{"compound": "Sn₂Cu₂As₃Sb", "space_group": "#5", "method": "LDA", "remark": "doubtful: it includes the strain energy of another functional's geometry", "formation energy [eV/atom]": 0.05}
{"compound": "AuCsO₂", "space_group": "#12", "method": "PBEsol", "remark": "doubtful: two programs disagree under PBEsol", "extinction coefficient at 193 nm": 1.121}
{"compound": "MoVW₂", "space_group": "#225", "system": "constrained to the Nb₂VMo lattice", "method": "BEEF-vdW", "density of states within about 0.2 eV of the Fermi level [states/eV per atom]": 0.493, "mean Fermi velocity [10⁵ m/s]": 6.348}
{"compound": "SnV2O6", "space_group": "C2/c", "method": "optB88-vdW", "remark": "doubtful: it includes the strain energy of another functional's geometry", "formation energy [eV/atom]": -2.34}
{"compound": "IrTaGe", "space_group": "#216", "method": "PET-OMAD-S (machine-learned potential)", "remark": "without LO-TO splitting", "highest zone-center phonon [cm-1]": 196}
{"compound": "AlRu₃W₂", "space_group": "#123", "method": "HSE12s+SOC", "volume [Å³/atom]": 14.0}
{"compound": "V₂HfC₂", "space_group": "#166", "method": "PET-MAD-S 1.6 (machine-learned potential)", "shear modulus (Hill average) [GPa]": 115.0, "Young's modulus (Hill average) [GPa]": 287.9, "elastic constant C11 [GPa]": 432.1, "elastic constant C12 [GPa]": 84.57, "elastic constant C13 [GPa]": 84.69, "elastic constant C33 [GPa]": 368.4}
{"compound": "Al₂In₃P₄Sb", "space_group": "#44", "method": "PET-OMAD-S (machine-learned potential)", "bulk modulus [GPa]": 65}
{"compound": "NiPtIr₂", "space_group": "#119", "system": "+0.75% (001) biaxial strain", "method": "r²SCAN", "density of states within about 0.2 eV of the Fermi level [states/eV per atom]": 1.149, "mean Fermi velocity [10⁵ m/s]": 3.454, "energy relative to the unstrained cell [meV/atom]": 2.400, "mean in-plane stress, positive in tension [GPa]": 3.547}
{"compound": "ZnCsP", "space_group": "#187", "method": "PBEsol on HSE06 bands+SOC", "electron mobility at 300 K (mean over directions) [cm²/(V s)]": 279.0, "electron mobility at 300 K (in the basal plane) [cm²/(V s)]": 318.7, "electron mobility at 300 K (along c) [cm²/(V s)]": 199.4, "hole mobility at 300 K (mean over directions) [cm²/(V s)]": 41.68, "hole mobility at 300 K (in the basal plane) [cm²/(V s)]": 61.34, "hole mobility at 300 K (along c) [cm²/(V s)]": 2.368}
{"compound": "In₅YMg₂O₂", "space_group": "#139", "method": "PBEsol", "density of states within about 0.4 eV of the Fermi level [states/eV per atom]": 0.410, "highest zone-centre vibration of the computed cell [cm⁻¹]": 462.1}
{"compound": "Al₂Ga₂Te₃S₃", "space_group": "#8", "method": "r2SCAN+D3(BJ)", "remark": "doubtful", "electron effective mass [m_e]": 0.40}
{"compound": "Co₃Ni₂", "space_group": "#139", "method": "PBEsol", "formation energy [eV/atom]": 0.12}
{"compound": "CaC₆", "space_group": "#166", "experiment": "a = 4.33, c = 13.593 Å (powder X-ray diffraction)", "method": "r²SCAN", "lattice constant a [Å]": 4.329, "lattice constant c [Å]": 13.38, "density [g/cm³]": 2.573, "mean distance to the nearest neighbour [Å]": 1.616}
{"compound": "ScAgSe2", "space_group": "P-421m", "method": "LDA", "theoretical smallest direct gap [eV]": 0.579}
{"compound": "Sr₅SSe₄", "space_group": "#139", "system": "pressure: 1 GPa", "method": "r²SCAN", "remark": "without LO-TO splitting", "highest zone-center phonon [cm-1]": 239}
{"compound": "Si2GeSn", "space_group": "Fmm2", "system": "+1% uniaxial strain along [001]", "method": "HSE06", "remark": "doubtful: the k-mesh, or the interpolation on it, may be too coarse", "energy relative to the unstrained cell [meV/atom]": 0.965, "uniaxial stress, positive in tension [GPa]": 1.142}
{"compound": "Co₃Cr", "space_group": "#221", "method": "r²SCAN", "remark": "without LO-TO splitting", "highest zone-center phonon [cm-1]": 272}
{"compound": "PtY₂Te", "space_group": "#166", "method": "PBEsol", "density of states within about 0.2 eV of the Fermi level [states/eV per atom]": 0.574, "mean Fermi velocity [10⁵ m/s]": 3.568, "shear modulus (Hill average) [GPa]": 30.98, "Young's modulus (Hill average) [GPa]": 81.41, "elastic constant C11 [GPa]": 112.2, "elastic constant C12 [GPa]": 42.23}
{"compound": "InKGe₂O₆", "space_group": "#15", "method": "MACE-MPA-0 (machine-learned potential)", "volume [Å³/atom]": 14.0}
{"compound": "WNbS₃Se", "space_group": "#156", "method": "rVV10", "remark": "without LO-TO splitting", "highest zone-center phonon [cm-1]": 388}
{"compound": "SnGeHfO6", "space_group": "P312", "method": "PBEsol", "remark": "without LO-TO splitting", "highest zone-center phonon [cm-1]": 704}
{"compound": "InBa₅", "space_group": "#123", "system": "+1.2% (100) biaxial strain", "method": "MACE-MPA-0 (machine-learned potential)", "remark": "without LO-TO splitting", "highest zone-center phonon [cm-1]": 83}
{"compound": "AuIr₂ScB₂", "space_group": "#65", "method": "HSE06", "theoretical band gap [eV]": 0.00}
{"compound": "paraelectric barium aluminate", "system": "under +3.6% shear between [11̄00] and [0001]", "experiment": "unstrained BaAl2O4 (P63): band gap = 5.8 eV (approximate)", "method": "HSE06", "theoretical smallest direct gap [eV]": 5.841}
{"compound": "Rb3KSe2", "space_group": "P-4m2", "method": "PBEsol", "hole mass (harmonic mean over directions) [m_e]": 2.338, "shear modulus (Hill average) [GPa]": 7.22, "Young's modulus (Hill average) [GPa]": 18.82, "elastic constant C11 [GPa]": 25.27, "elastic constant C12 [GPa]": 12.55}
{"compound": "CdMg₃Te₃S", "space_group": "#160", "method": "HSE06", "theoretical band gap [eV]": 2.47}
{"compound": "K6O2S", "space_group": "P-31m", "system": "at 6 GPa", "method": "SCAN", "theoretical band gap [eV]": 2.20}
{"compound": "InCa₂SbO₆", "space_group": "#12", "method": "HSE06", "remark": "without LO-TO splitting", "highest zone-center phonon [cm-1]": 760}
{"compound": "HgCd₇Te₈", "space_group": "#156", "method": "r²SCAN", "theoretical smallest direct gap [eV]": 0.747}
{"compound": "SnPb₃S₄", "space_group": "#12", "system": "+0.75% (001) biaxial strain", "method": "HSE06", "theoretical band gap [eV]": 0.56}
{"compound": "calcium bismuthide", "space_group": "#164", "method": "PBEsol", "theoretical band gap [eV]": 0.36}